Simulation summary

iron gold gallium telluride Fe2AuGaTe4 [I-42m], (111) facet; r²SCAN+rVV10; specific surface energy: 0.43 J/m2
Y-Zn-In compound Y3ZnIn2 [P4/mmm], (102) facet; DFT (r2SCAN); specific surface energy: 1.12 J/m2
antifluorite Rh2P; DFT (r2SCAN); volume per atom: 13.9 Å^3/atom; vs experiment: volume = 13.85 Å³/atom (diffraction)
barium oxide BaO3 [P-42_1m]; r²SCANh; computed min. direct gap: 3.91 eV; computed band-gap energy (incl. SOC): 3.86 eV; mass per unit volume: 5.33 g cm⁻³; E_hull (compound itself excluded from the hull): 143 meV per atom
β-Sr2SiO4; hybrid DFT (HSE06); computed band gap: 6.34 eV
CsH2PO2 [Pnma]; DFT (r2SCAN); compression modulus: 12 GPa
lanthanum manganese germanide La2MnGe4 [Amm2]; DFT (r2SCAN); maximum local magnetic moment: 3.46 μB; spontaneous magnetization: 0.00 T; unsigned degree of spin polarisation at E_F: 0.00 %; ferromagnetic stabilization energy relative to the lowest competing magnetic order: -30 meV per magnetic atom
BaMg2RhH8 [P-3m1]; DFT (r2SCAN); E_f: -0.44 eV/atom
barium cerium manganese oxide Ba2CeMnO5 [Pnma]; hybrid DFT (HSE06); E_f: -2.79 eV/atom
K2S3 [Cmc21]; DFT (r2SCAN); E_f: -0.95 eV/atom; vs experiment: formation enthalpy = -467 kJ/mol (at 298 K, from a table of recommended values)
scandium iron silicide ScFeSi2 [Cmce]; DFT (r2SCAN); E_f: -0.57 eV/atom
(100)-oriented RhPS surface [P2_13]; r²SCAN+rVV10; ionization energy: 5.29 eV
Ho-Mn-Sn compound HoMnSn2 [Pbam]; PBEsol+DMFT at 600 K with a fixed double counting (remark: 4f levels left out; 4f moments left out); minimum of the magnetic-ion character at the VBM and at the CBM (DMFT, 0 if gapless or if the gap is set by a wide band): 0.00 %; average long-lived magnetic moment of the Mn atoms from DMFT: 3.37 μB
AgZn2AlO4 [I-42m]; DFT (r2SCAN); compression modulus: 140 GPa
barium calcium oxide Ba2CaO3 [Fddd]; DFT (r2SCAN); modulus of rigidity (G): 43 GPa; E: 109 GPa
ordered Ta0.5Nb0.5O2 [P2_1]; DFT (r2SCAN); average potential for lithium uptake down to 0.05 V: 0.81 V; Li storage capacity down to 0.05 V: 635 mAh/g; ΔV/V (Li half-cell, discharged to 0.05 V): 88 %